Task: estimate the WC result for ZnCdMg₂O₄ (P3m1).
Answer: volume per atom 13.0 Å³ per atom

Task: estimate the PBEsol+D3(BJ) result for CdSrS₂O₈ (Amm2).
Answer: volume per atom 13.0 Å³ per atom

Task: estimate the Tersoff (force field) result for GeSi₂ (P3̄m1) ((0001) in-plane biaxial strain of +1.2%).
Answer: volume per atom 21.2 Å³ per atom

Task: estimate the MACE-MPA-0 (machine-learned potential) result for Ni₉Fe₂Mn (P4/mmm) ((001) in-plane biaxial strain of +1.5%).
Answer: volume per atom 11.4 Å³ per atom

Task: estimate the optB86b-vdW result for NaTl-type GaLi.
Answer: volume per atom 15.0 Å³ per atom
As measured, it has a volume of 14.67 Å³/atom (diffraction).

Q: What does rev-vdW-DF2 give for PbSe (Cmcm)?
A: The volume per atom is 28.7 Å³ per atom.
When PbSe (Fm-3m) is measured, the volume is 28.45 Å³/atom (120 K, diffraction).

Q: What does DFT-PBE give for MoHfN₂ (P3̄m1) ((112̄0) in-plane biaxial strain of +1%)?
A: The volume per atom is 11.2 Å³ per atom.

Q: What does PET-OMat-S (machine-learned potential) give for TaLi₂PO₆ (P4/m)?
A: The volume per atom is 9.7 Å³ per atom.

Task: estimate the DFT-r2SCAN result for NiCo₂FeB₄ (Amm2).
Answer: volume per atom 7.8 Å³ per atom

Task: estimate the GFN1-xTB (tight binding) result for SiGe (R-3m) (+3% uniaxial strain along [11-20]).
Answer: volume per atom 23.3 Å³ per atom

Q: What does DFT-PBE give for Hf3ZrS8 (P-42m)?
A: The volume per atom is 20.5 Å³ per atom.

Q: What does DFT-PBE give for Al₃Mg (Cmmm) ((001) in-plane biaxial strain of -1.5%)?
A: The volume per atom is 17.6 Å³ per atom.

Q: What does r2SCAN+D3(BJ) give for Sc2InN3 (P-3m1) (+2% biaxial strain in the (0001) plane)?
A: The volume per atom is 12.0 Å³ per atom.

Q: What does DFT-PBE give for HgPbSSe (P3m1)?
A: The volume per atom is 33.6 Å³ per atom.

Task: estimate the DFT-PBE result for WSnO₅ (Pm) ((010) in-plane biaxial strain of +1.5%).
Answer: volume per atom 14.4 Å³ per atom

Q: What does DFT-PBEsol give for MgGeSb2 (Pna21)?
A: The volume per atom is 31.2 Å³ per atom.